Task: estimate the PW91 result for Al2 Mn1 Ni1 (No. 123).
Answer: magnetic moment 0.5 μ_B/atom
Experimentally, Ni0.5Mn0.5Al (alloy, Pm-3m) has a saturation moment per atom of 0.385 μB (4 K, vibrating sample magnetometry).

Task: estimate the r2SCAN result for Cu3 Ga1 (No. 194).
Answer: N(E) within ~0.4 eV of E_F 0.299 states/eV per atom

Task: estimate the r2SCAN result for Co2 Ni1 Pt1 Si4 (No. 25) (superlattice period 1 + 1) (remark: doubtful).
Answer: N(E) within ~0.4 eV of E_F 0.419 states/eV per atom

Task: estimate the revPBE+D3(BJ) result for Ge1 Mg1 Na2 O4 (No. 12) (remark: doubtful).
Answer: direction-averaged hole mass m_h (harmonic mean) 1.165 m_e

Task: estimate the PET-OMAD-S (machine-learned potential) result for Ga2O3 (Cmc21).
Answer: cell volume per atom 14 A^3/atom
As measured, Ga2O3 (C2/m) has a volume of 10.44 Å³/atom (273 K, diffraction).

Q: What does PET-OMat-S (machine-learned potential) give for Cu1 In1 Mn1 Ni1 (No. 123) (superlattice period 2 + 2)?
A: The cell volume per atom is 14 A^3/atom.

Q: What does r2SCAN give for O4 Ti1 W1 (No. 113) (superlattice period 2 + 2)?
A: The N(E) within ~0.4 eV of E_F is 0.501 states/eV per atom.

Task: estimate the HSE06@PBE result for Al2 As3 Ga1 In1 Sb1 (No. 4) (superlattice period 2 + 2).
Answer: calculated energy band gap 1.3 eV

Task: estimate the r2SCAN+D3(BJ) result for Be2 Br3 I1 (No. 8).
Answer: density 3.683 g cm⁻³, mean nearest-neighbour distance 2.228 Å, lattice parameter a 12.11 Å, lattice parameter b 5.640 Å, c-axis length 5.687 Å and conventional-cell β 116.8 °

Task: estimate the PBE+D3(BJ) result for an ultrathin sheet of Bi1 Sc1 Se2 Te1.
Answer: ΔE_f -0.8 eV/atom

Task: estimate the PBE+D3(BJ) result for an ultrathin sheet of Ga1 In1 S1 Te1 (two monolayers stacked with a 180° twist, sulfur above gallium).
Answer: interlayer binding energy of the bilayer 0.293 J/m2

Task: estimate the EAM (force field) result for Al2 Co2 Ti1 W1 (No. 115) (superlattice period 2 + 2).
Answer: Hill-averaged shear modulus G_H 51.78 GPa and Young's modulus E in the Hill approximation 139.1 GPa

Q: What does SCAN give for Ba4 Bi1 Sb1 (No. 123) (superlattice period 2 + 2)?
A: The calculated energy band gap is 0.0 eV.

Q: What does PET-OMat-S (machine-learned potential) give for half-Heusler TiNiGe (F-43m)?
A: The Hill-averaged shear modulus G_H is 77.95 GPa, the Young's modulus E in the Hill approximation is 198.3 GPa, the C11 is 237.9 GPa, the C12 is 98.59 GPa, the C44 is 84.04 GPa and the Γ-point frequency of the computational cell's topmost phonon branch is 273.8 cm^-1.

Task: estimate the PBEsol result for Ga4SbAs3 (P3m1).
Answer: calculated energy band gap 0.0 eV
In experiments on GaAs0.75Sb0.25 (alloy, F-43m), the band gap is 1.08 eV (film, 300 K, photoemission).

Q: What does PBE give for B2 Fe1 Mn1 (No. 31)?
A: The density is 6.738 g cm⁻³, the mean nearest-neighbour distance is 1.976 Å, the lattice parameter a is 2.967 Å, the lattice parameter b is 5.406 Å, the c-axis length is 4.069 Å and the average nearest-neighbor distance around Mn (CN = 7) is 2.166 Å.

Task: estimate the PBE result for Al1 As1 B1 N1 (No. 156).
Answer: C33 330.2 GPa, C44 69.78 GPa and Γ-point frequency of the computational cell's topmost phonon branch 829.9 cm^-1

Q: What does PBE give for Mg2SSe (Pmc21)?
A: The density is 2.659 g cm⁻³, the mean nearest-neighbour distance is 2.498 Å, the lattice parameter a is 4.154 Å, the lattice parameter b is 7.195 Å, the c-axis length is 6.671 Å and the average nearest-neighbor distance around Mg (CN = 4) is 2.531 Å.

Task: estimate the PBE result for Al1 Ga1 In1 N3 (No. 25) (superlattice period 1 + 1).
Answer: density 5.557 g cm⁻³, mean nearest-neighbour distance 1.964 Å, lattice parameter a 3.279 Å, lattice parameter b 9.899 Å, c-axis length 4.668 Å and average nearest-neighbor distance around Ga (CN = 4) 1.978 Å

Task: estimate the HSE06@PBE result for Al2 Cs1 F8 K1 (No. 115) (superlattice period 2 + 2).
Answer: calculated energy band gap 8.9 eV

Q: What does PET-OMat-S+D3(BJ) (machine-learned potential) give for Br1 I1 In2 (No. 12) (superlattice period 2 + 2)?
A: The Hill-averaged shear modulus G_H is 7.97 GPa, the Young's modulus E in the Hill approximation is 20.84 GPa, the VRH Poisson's ratio is 0.307, the isotropic aggregate V_P is 2.309 km s⁻¹, the transverse acoustic velocity v_T in polycrystalline form is 1.217 km s⁻¹ and the Debye temperature Θ_D from the average sound velocity is 125.5 K.

Task: estimate the rev-vdW-DF2 result for 1T-TiSeS (superlattice period 1 + 1).
Answer: cell volume per atom 20 A^3/atom

Q: What does PBEsol give for Al2AsP (R3m) (2 + 2 superlattice)?
A: The bulk modulus B is 79 GPa.

Q: What does rev-vdW-DF2 give for a sheet of MoS2 (two layers, turned 180°, S over Mo)?
A: The calculated energy band gap is 1.2 eV.

Task: estimate the PBE+rVV10L result for an ultrathin sheet of Bi2 Se2 Te1 (parallel bilayer, Se-on-Te stacking).
Answer: EA 4.8 eV

Q: What does HSE06 give for an ultrathin sheet of S1 Te1 W1 (parallel bilayer, S-on-Te stacking) (remark: doubtful)?
A: The IP is 3.5 eV.

Q: What does AM05 give for C1 N2 Nb1 Ta1 Ti1 (No. 1) (superlattice period 2 + 2)?
A: The N(E) within ~0.4 eV of E_F is 0.440 states/eV per atom.

Q: What does PBEsol+SOC give for Ag1 Al1 (No. 123) (superlattice period 1 + 1)?
A: The calculated energy band gap is 0.0 eV.

Q: What does r2SCAN give for an ultrathin sheet of Tl2O (thallium(I) oxide) (double layer, interlayer rotation 180°, Tl over a subsurface Tl site)?
A: The lattice parameter a is 3.531 Å, the mean nearest-neighbour distance is 2.541 Å and the thickness t measured between outermost atomic centres is 9.645 Å.

Task: estimate the PBEsol result for CoNiSi4 (P4/mmm) (1 + 1 superlattice).
Answer: density 5.032 g cm⁻³, mean nearest-neighbour distance 2.301 Å, lattice parameter a 3.771 Å, c-axis length 5.338 Å, average nearest-neighbor distance around Ni (CN = 8) 2.323 Å and average nearest-neighbor distance around Co (CN = 8) 2.297 Å

Q: What does optB88-vdW give for C2 Ta1 Ti1 V1 W1 (No. 6) (superlattice period 2 + 2) (remark: doubtful: the average over energy may be far from the value at the Fermi level itself, and can even change the other way)?
A: The N(E) within ~0.4 eV of E_F is 0.469 states/eV per atom.

Task: estimate the PBEsol result for Bi3 Sn3 Th2 (No. 166) (superlattice period 1 + 1).
Answer: calculated energy band gap 0.0 eV